Calculated properties

formula, symmetry, case, method, remark, highest optical phonon frequency at Γ [cm⁻¹], measured
cubic O4 Pb1 Zn2, Fd-3m, lattice fixed to that of Ni2PbO4, r²SCAN, without LO-TO splitting, 663, -
MgZrAuZn, F-43m, -, r²SCAN, without LO-TO splitting, 246, -
monoclinic Al1 Ga1 N2, P2/m, -, PBEsol, without LO-TO splitting, 720, -
La2PdCuGe2, P-6m2, -, MACE-MPA-0 (machine-learned potential), without LO-TO splitting, 189, -
KAg3TiSe4, P-43m, -, PBEsol+SOC, without LO-TO splitting, 322, -
2H-AgAlO2, -, +1.5% isotropic strain within the (11-20) plane, GAM, without LO-TO splitting, 712, "unstrained AgAlO2 (3-layer polytype, R-3m): highest zone-centre phonon 711 cm⁻¹ (powder, Raman)"
trigonal As2 Mg2 Sr1, P-3m1, uniaxially strained by +4.5% along [0001], PBEsol, without LO-TO splitting, 268, -
orthorhombic C1 Ge3 Si1, Imm2, -, PET-OMAD-S (machine-learned potential), without LO-TO splitting, 563, -